{"formula": "tetragonal Cd1 Sc1 Sn1", "sg": "I4/mmm", "xc": "r2SCAN+rVV10", "density [g/cm3]": 6.78, "E_hull (compound itself excluded from the hull) [meV atom⁻¹]": 27, "energy of cohesion [eV/atom]": 3.48, "DOS(EF) [per eV per atom]": 0.28}
{"formula": "Mg2CdO3", "sg": "P-3m1", "xc": "r2SCAN meta-GGA", "volume per atom [Å³/atom]": 10.6}
{"formula": "rhombohedral Cr1 In1 O3", "sg": "R3c", "xc": "r2SCAN meta-GGA", "volume per atom [Å³/atom]": 11.0}
{"formula": "monoclinic K1 S2 Sb1", "sg": "C2/c", "measured": "density 3.26 g/cm³ (monoclinic, X-ray density)", "xc": "r2SCAN meta-GGA", "density [g/cm3]": 3.13, "E_hull (compound itself excluded from the hull) [meV atom⁻¹]": -30, "energy of cohesion [eV/atom]": 3.20}
{"formula": "tetragonal La2 Mg1 Si2", "sg": "P4/mbm", "xc": "r2SCAN meta-GGA", "shear elastic modulus [GPa]": 45, "elastic modulus [GPa]": 111}
{"formula": "YPS", "sg": "Pnma", "xc": "r2SCAN+rVV10", "density [g/cm3]": 4.25, "E_hull (compound itself excluded from the hull) [meV atom⁻¹]": -61, "energy of cohesion [eV/atom]": 5.50}
{"formula": "trigonal Ca24 O36 Ru5 V1", "sg": "P-3", "xc": "r2SCAN meta-GGA", "density [g/cm3]": 4.17, "E_hull (compound itself excluded from the hull) [meV atom⁻¹]": 32, "energy of cohesion [eV/atom]": 5.60}
{"formula": "tetragonal potassium tetrabromopalladate (K2PdBr4)", "sg": "P4/mmm", "measured": "optical gap 1.82 eV (single crystal, 8 K, optical absorption)", "xc": "HSE06 hybrid DFT", "calculated band-gap energy [eV]": 2.49}